Computed values

AlGa4P5 in #160
functional: PET-OMat-S+D3(BJ) (machine-learned potential)
bulk modulus: 83 GPa

Cr2Fe2Ni in Fmm2
functional: PET-OMat-S (machine-learned potential)
lowest optical phonon frequency at Γ (imaginary shown as negative): 21.49 cm^-1

wurtzite AsIn in #186
functional: r2SCAN meta-GGA
shear modulus (VRH average): 28.16 GPa
Hill-averaged Young's modulus: 72.54 GPa
elastic stiffness constant C11: 98.04 GPa
elastic stiffness constant C12: 42.21 GPa
elastic stiffness constant C13: 29.67 GPa
elastic stiffness constant C33: 114.7 GPa
experimental value: AsIn (F-43m): shear modulus = 28 GPa, Young's modulus = 76 GPa (polycrystal)

BiSb in #123, started as Pm
functional: r2SCAN+SOC
average DOS within approximately ±0.2 eV of the Fermi level: 0.537 states/eV per atom
relative energy E_rel (reference: P4/mmm structure): 0.00 meV/atom

EuSb2Si in #156
functional: DFT (PBE)
magnetic moment per atom: 1.95 μB/atom

ZrNbCl6 in Fm-3m
functional: SevenNet-0 (machine-learned potential)
longitudinal sound speed in the polycrystalline material: 4.640 km/s
transverse wave speed c_T in a polycrystalline solid: 2.554 km/s
elastic Debye temperature θ_D: 269.8 K

Mo3Se2Te6W in #156, +3% uniaxial strain along [1-100]
functional: rev-vdW-DF2
remark: doubtful
hole effective mass (harmonic mean over directions): 1.418 mₑ

MgCdZnO3 in P1, Cm order with 56% unlike pairs
functional: DFT (PBEsol)
ρ: 5.252 g/cm3
average nearest-neighbour interatomic distance: 2.003 Å

AgLiNd2P4 in #115
functional: DFT (PBE)
ρ: 5.762 g/cm3
average nearest-neighbour interatomic distance: 2.699 Å
unit-cell parameter a: 3.830 Å
cell length c: 10.36 Å
⟨d_NN⟩ (P site, 8-fold coordination): 2.808 Å

CaZn3O4 in Amm2, +1% biaxial strain in the (010) plane
functional: DFT (PBEsol)
remark: doubtful
hole effective mass (harmonic mean over directions): 0.694 mₑ

AlInN3Sc in #8, -3.6% biaxial strain in the (001) plane
functional: DFT (PBEsol)
d_max from N to its first coordination shell: 2.943 Å
strain perpendicular to the (001) plane: 9.035 %

O5Ta2 in #59, +1.5% biaxial strain in the (001) plane
functional: DFT-LDA
calculated VBM–CBM gap: 2.03 eV
experimental value: unstrained O5Ta2 (phase not stated): band gap = 4.0 eV

As3Ga5PSb in #160
functional: HSE06 hybrid DFT
calculated VBM–CBM gap: 0.40 eV

CaCoMnP2 in #119
functional: DFT (PBEsol)
formation energy per atom: -0.93 eV atom⁻¹

Tl2InI3 in Cmmm, at 1.5 GPa
functional: WC
hole effective mass (harmonic mean over directions): 0.244 mₑ

NbW3 in #65, -3% biaxial strain in the (001) plane
functional: MACE-MPA-0 (machine-learned potential)
E_strain: 52.03 meV/atom
average of the two in-plane principal stresses (tension taken as positive): -17.85 GPa

LiMnNbO4 in #74
functional: DFT-LDA
remark: not the ground state
formation energy per atom: -2.38 eV atom⁻¹

CHfN2Ti2 in #156
functional: PET-OMat-S (machine-learned potential)
elastic stiffness constant C44: 171.3 GPa
ν_VRH: 0.234
longitudinal sound speed in the polycrystalline material: 7.561 km/s
transverse wave speed c_T in a polycrystalline solid: 4.457 km/s
elastic Debye temperature θ_D: 669.8 K

Li2N6NbOs in #148
functional: DFT (PBE)
average DOS within approximately ±0.2 eV of the Fermi level: 0.576 states/eV per atom

Se4SnTi in #10
functional: DFT (PBE)
remark: doubtful: it includes the strain energy of another functional's geometry
formation energy per atom: -0.66 eV atom⁻¹

Co2CuO4 in #227, +1.6% biaxial strain in the (001) plane
functional: DFT (PBE)
volume per atom: 9.7 Å^3/atom

Cd5ZnS5Se in P31m
functional: PBEsol+D3(BJ)
hole effective mass (harmonic mean over directions): 0.305 mₑ

O4TiZr in #119, +2% biaxial strain in the (001) plane, other dimensions held
functional: GW (G₀W₀@PBEsol)
calculated lowest direct bandgap: 4.127 eV
experimental value: unstrained O4TiZr (alloy, Pbcn): band gap = 3.65 eV (diffuse reflectance at room temperature)

W3MoS7Te, sheet, -1.2% biaxial strain in its plane
functional: r2SCAN meta-GGA
calculated VBM–CBM gap: 1.85 eV